Simulation summary

Within PBEsol, a freestanding sheet of W2VS3Se3 (remark: doubtful) is found to have a workfunction of 5.50 eV.
Within MACE-MPA-0 (machine-learned potential), Sn2SrAs2 (R-3m, no. 166) (under biaxial strain of +1.6% in the (0001) plane) (remark: without LO-TO splitting) is found to have a top zone-centre optical mode of 171 cm⁻¹.
Within LDA, ZrHf2CN2 (Imm2, no. 44) (under biaxial strain of +2% in the (001) plane, other dimensions fixed) is found to have a DOS near E_F (about ±0.2 eV) of 0.270 states/eV per atom, a strain energy of 18.93 meV per atom and a mean in-plane stress σ_∥ (positive = tensile) of 12.65 GPa.
L12 Ni3Fe (Pm-3m, no. 221) (+1.5% strain applied along the [001] axis) was studied in EAM (force field), where its mean atomic volume equals 10.4 A^3/atom. In the lab, unstrained Ni3Fe (Pm-3m) shows a volume of 11.14 Å³/atom (diffraction).